First-principles data

We ran r²SCAN on Cs2SbO2(AsO4) (P2_1/m) and found that its formation energy is -1.76 eV per atom.
When zirconium phosphite (Zr(HPO3)2) (P-3m1) is calculated with HSE06, the calculated band gap is 6.08 eV.
When Li2ZnSi (P6_3/mmc) is calculated with r²SCAN, the logarithmic mean energy of the phonons that couple is 24.9 meV and the product of λ and the phonons' mean square energy in r2SCAN is 191 meV².
We ran r²SCAN, of the electrons alone, at long wavelengths on Rb2SnCl4 (C2/m) and found that its birefringence is 0.118 and its refractive index is 1.791.
We ran r²SCAN+rVV10 on Sn2OF2 (C2/m) and found that its highest vibration at Γ, without the longitudinal shift is 638 cm⁻¹, its strongest Raman line between 120 and 400 cm⁻¹ is 208 cm⁻¹, its scattering efficiency of the strongest Raman line between 120 and 400 cm⁻¹ is 490.9 10⁻⁹ per cm and steradian, its scattering efficiency of all the Raman lines between 120 and 400 cm⁻¹, longitudinal ones aside is 1324.3 10⁻⁹ per cm and steradian and its share of the strongest Raman line between 120 and 400 cm⁻¹ in the spectrum's area is 22 %.
When Zn2SbI (I-42d) is calculated with r²SCAN+rVV10, the density-of-states mass of the electrons is 0.13 mₑ, the electron mass in the lightest direction is 0.14 mₑ, the electron mass in the heaviest direction is 0.14 mₑ, the electrons' distance to the next band at their edge is 0.86 eV, the density-of-states mass of the holes is 2.64 mₑ and the hole mass in the lightest direction is 0.57 mₑ.
When CuHgSI (Pna2_1) is calculated with r²SCAN, the electron mass in the lightest direction is 0.205 mₑ, the electron mass in the heaviest direction is 0.315 mₑ, the density-of-states mass of the electrons is 0.244 mₑ, the electrons' distance to the next band at their edge is 1.05 eV, the hole mass in the lightest direction is 0.854 mₑ and the hole mass in the heaviest direction is 3.16 mₑ.
When ZnIn2S4 (P63mc) is calculated with r²SCAN+rVV10, the volume is 22.7 Å³ per atom. Measurements on ZnIn2S4 (P63mc) find a volume of 22.63 Å³/atom (diffraction).
When NbSeS2 (P2_1/m) is calculated with r²SCAN+rVV10, the width of the hyperbolic range of photon energy is 0.99 eV, the chroma C* is 9, the lightness L* is 67, the redness a* is 3, the yellowness b* is 9 and the least plasma energy over polarisations is 1.69 eV.
When ThCr2B6 (Immm) is calculated with r²SCAN, the volume is 9.4 Å³ per atom. In experiments on it, the volume is 9.67 Å³/atom (diffraction).
We ran r²SCAN+rVV10 on RbTlSe (P2_1/m) and found that its change of the mean refractive index with pressure is 58.51 10⁻³ per GPa, its largest acousto-optic figure of merit for longitudinal sound is 245.6 10⁻¹⁵ s³/kg and its largest Brillouin figure n⁷p²/ρv is 1183.8 10⁻⁹ m² s/kg.
When Cs4ThO4 (C2/m) is calculated with r²SCAN, the density is 4.46 g/cm³ and the cohesive energy is 4.25 eV/atom.
When BeBP3O10 (P21) is calculated with r²SCAN+rVV10, the formation energy is -2.46 eV per atom.
We ran r²SCAN+rVV10 on KTlTe2 (R-3m) and found that its calculated band gap is 0.00 eV.
When PbAlI5 (I-4) is calculated with r²SCAN+rVV10, the formation energy is -0.70 eV per atom.
We ran r²SCAN+rVV10 on CsAg3S2 (C2/m) and found that its volume is 23.7 Å³ per atom. Measurements on it find a volume of 24.09 Å³/atom (diffraction).
When UOCl4 (I4/m) is calculated with r²SCAN+D4, the net magnetic moment is 0.00 μB per atom.
When RaSn3 (P63/mmc) is calculated with r²SCAN, the net magnetic moment is 0.00 μB per atom.
We ran r²SCAN+rVV10 on RbSc3Te5 (C2/m) (spin-restricted) and found that its volume is 32.2 Å³ per atom.
We ran vdW-DF3-opt2 on CaGaCl3 (R-3) and found that its density is 2.49 g/cm³.
When HfO(ClO2)2 (C2/m) is calculated with r²SCAN, the formation energy is -1.10 eV per atom.
We ran r²SCAN+rVV10, for the best-conducting or the mean polarisation on BaHg2Bi (Fm-3m) (remark: above a zero of ε1 at 1.02 eV that is too damped to count) and found that its energy of the lowest plasmon for the best-conducting or the mean polarisation is 7.11 eV.
When LiBi2SbO6 (R3) is calculated with HSE06, the net magnetic moment is 0.00 μB per atom.
We ran r²SCAN on sodium sulfite (Na2SO3) (P-3) and found that its formation energy is -1.81 eV per atom. As measured, it has a formation enthalpy of -260.6 kcal/mol (hexagonal).